Computed values

According to DFT-HSE06, zircon-type scandium phosphate in #141 has a calculated minimum direct band gap of 6.99 eV.
At the DFT-HSE06 level, ThTe2Br2 in C2/m shows a calculated minimum direct band gap of 1.01 eV.
At the DFT-HSE06 level, PN2H (phospham) in #19 shows a calculated minimum direct band gap of 6.27 eV.
According to DFT-HSE06, olivine-type CaYGaO4 in #62 has a calculated minimum direct band gap of 5.37 eV.
According to DFT-HSE06, SrIrF6 in #148 has a calculated minimum direct band gap of 2.20 eV.
According to DFT-HSE06, LaGaSe2 in #166 has a calculated minimum direct band gap of 2.12 eV.
At the DFT-HSE06 level, Ca4ZnO5 in #12 shows a calculated minimum direct band gap of 5.04 eV.
According to DFT-HSE06, Li2TiTeO6 in Pnn2 has a calculated minimum direct band gap of 4.23 eV. Experimentally, Li2TiTeO6 (Pnn2) has a band gap of 3.67 eV.
According to DFT-r2SCAN, α-manganese sulfide in #225 has a calculated minimum direct band gap of 2.14 eV.
At the r2SCAN+U level, HfTi2O6 in #12 shows a calculated minimum direct band gap of 3.81 eV.
At the DFT-HSE06 level, Zn3Ta2O8 in #15 shows a calculated minimum direct band gap of 5.46 eV and a calculated fundamental gap including spin–orbit effects of 5.46 eV. When Zn3Ta2O8 (C2/c) is measured, the band gap is 4.5 eV (powder, UV-Vis diffuse reflectance).
According to DFT-HSE06, Mg2AsN3 in #36 has a calculated minimum direct band gap of 4.22 eV and a calculated fundamental gap including spin–orbit effects of 4.10 eV.
At the DFT-HSE06 level, B10F12 in #88 shows a calculated minimum direct band gap of 4.50 eV.
At the DFT-HSE06 level, Ni(N2H5)2(SO4)2 (nickel hydrazinium sulfate) in #2 shows a calculated minimum direct band gap of 5.55 eV.
At the DFT-HSE06 level, GdInO3 in P63cm shows a calculated minimum direct band gap of 3.67 eV.
At the DFT-HSE06 level, CuGaSeS in I212121 shows a calculated minimum direct band gap of 1.74 eV. Experiment gives CuGaSeS (I-42d) a band gap of 2.08 eV (experimental value quoted from Samanta).
At the DFT-HSE06 level, double perovskite Sr2NdRuO6 (remark: 4f levels left out) shows a calculated minimum direct band gap of 2.63 eV.
According to PBE0, Sr2Ru3O8 in #12 has a calculated minimum direct band gap of 2.75 eV, a D_calc of 5.64 g cm⁻³ and a decomposition energy (negative if stable) of -24 meV atom⁻¹.
According to DFT-HSE06, Na3PdIn3O8 in #166 has a calculated minimum direct band gap of 3.75 eV.
At the DFT-HSE06 level, MgMo2O4 in #227 shows a calculated minimum direct band gap of 2.62 eV and a D_calc of 5.71 g cm⁻³.
According to DFT-HSE06, stannite Cu2CdSiTe4 has a calculated minimum direct band gap of 1.28 eV.
According to DFT-HSE06, KSi2N3 in #36 has a calculated minimum direct band gap of 5.49 eV.
At the DFT-HSE06 level, paraelectric antimony sulfoiodide shows a calculated minimum direct band gap of 2.39 eV. In the lab, it shows a smallest direct gap of 1.88 eV (paraelectric, along c, 298 K, E parallel to c, absorption edge).
At the DFT-HSE06 level, Al2SiTe in #122 shows a calculated minimum direct band gap of 1.58 eV and a calculated fundamental gap including spin–orbit effects of 1.45 eV.